Calculated properties

hcp Cu (P63/mmc, #194) was studied in MEAM (force field), where its lowest q = 0 optical phonon frequency ν_opt (minus sign if imaginary) equals 110.1 cm^-1.
PSnTi2 (P63/mmc, #194) was studied in PET-OMat-S (machine-learned potential), where its lowest q = 0 optical phonon frequency ν_opt (minus sign if imaginary) equals 74.13 cm^-1.
Within GFN1-xTB (tight binding), W2SSe3 (P-3m1) is found to have a bulk modulus K of 57 GPa.
Within WC, ordered Zr0.5Ti0.5O2 (I-4m2, #119) (under biaxial strain of +2% in the (001) plane) is found to have a calculated band-gap energy of 2.03 eV. Measurements on unstrained Zr0.5Ti0.5O2 (alloy, Pbcn) find a band gap of 3.65 eV (diffuse reflectance at room temperature).
half-Heusler BiPtY was studied in PBE, where its isotropic shear modulus μ (Hill approximation) equals 40.76 GPa, its VRH-averaged elastic modulus E equals 106.0 GPa, its elastic modulus C11 equals 142.4 GPa, its elastic modulus C12 equals 61.48 GPa, its elastic modulus C44 equals 40.95 GPa and its Poisson's ratio νH in the Hill approximation equals 0.300.
CoFe2Pd (P4/mmm, #123) was studied in SCAN, where its N(E) within ~0.2 eV of EF equals 0.439 states/eV per atom, its average band velocity magnitude at EF equals 4.652 10⁵ m/s, its spin polarization near EF equals -43.06 % and its largest single-site spin moment (m_max) equals 3.117 μ_B.
Within PBEsol, ordered Sr0.5Ca0.5Hf0.5Ti0.5O3 (F-43m, #216) (in the SrCaHfZrO6 lattice) (remark: doubtful) is found to have a hole conductivity effective mass (directional harmonic mean) of 1.258 mₑ.
Ac4Ge2HgLi (R-3m, #166) was studied in PBEsol, where its mean atomic volume equals 29.5 Å^3/atom.
Within MACE-MPA-0 (machine-learned potential), Si2Ti (Fm-3m, #225) (remark: doubtful: the cell is unstable against strain in DFT) is found to have an elastic modulus C11 of -16.87 GPa, an elastic modulus C12 of 104.6 GPa and an elastic modulus C44 of -113.9 GPa.
Within PBE, B2 AlRh (remark: without LO-TO splitting) is found to have a highest optical phonon frequency at Γ of 288 cm^-1.
CoGe6Ni2 (P-3m1, #164) was studied in SevenNet-0 (machine-learned potential), where its mean atomic volume equals 15.6 Å^3/atom.
CdPbSSe (P3m1) was studied in PET-OMAD-S+D3(BJ) (machine-learned potential), where its mean atomic volume equals 30.3 Å^3/atom.